Calculated properties

Heusler Ru2MnGa (space group Fm-3m) | B3LYP | spin moment per Mn atom: 3.49 Bohr magnetons
antifluorite Mg<sub>2</sub>Pb | r2SCAN+rVV10 | bulk elastic modulus: 43 GPa; vs experimental value: bulk modulus 38.6 GPa
sillenite-type Bi<sub>12</sub>GeO<sub>20</sub> | B3LYP | optical dielectric constant: 5.13
pyrochlore Yb<sub>2</sub>Ti<sub>2</sub>O<sub>7</sub> | r2SCAN | lattice parameter a: 10.021 Å; vs experimental value: a = 10.003 Å (cubic pyrochlore, 15 K, neutron powder diffraction)